Task: estimate the PBEsol result for ZrWN2 (P-3m1).
Answer: volume 10.9 Å³ per atom

Q: What does r2SCAN give for ordered Ge<sub>0.625</sub>Si<sub>0.375</sub> (Cm, monoclinic) ((001) plane strained biaxially by +2%)?
A: The volume is 22.3 Å³ per atom.

Q: What does SCAN give for ordered Ga<sub>0.5</sub>Al<sub>0.5</sub>N (P4/mmm, tetragonal)?
A: The volume is 8.9 Å³ per atom.

Q: What does PET-OMat-S (machine-learned potential) give for Ag<sub>3</sub>Cu<sub>3</sub>N<sub>2</sub> (P-4m2, tetragonal) (-0.75% axial strain in the [110] direction)?
A: The volume is 17.0 Å³ per atom.

Q: What does PBEsol give for La<sub>2</sub>MgTl (Fm-3m, cubic)?
A: The volume is 29.8 Å³ per atom.

Task: estimate the BLYP result for AuAlSeTe (R3m, rhombohedral).
Answer: volume 32.3 Å³ per atom

Task: estimate the SevenNet-0+D3(BJ) (machine-learned potential) result for rhombohedral antimony triselenide.
Answer: volume 26.3 Å³ per atom
In the lab, Sb2Se3 (Pnma) shows a volume of 27.09 Å³/atom (diffraction).

Q: What does GFN1-xTB (tight binding) give for InGa<sub>2</sub>N<sub>3</sub> (Cm, monoclinic) ((001) plane strained biaxially by -1.5%)?
A: The volume is 13.9 Å³ per atom.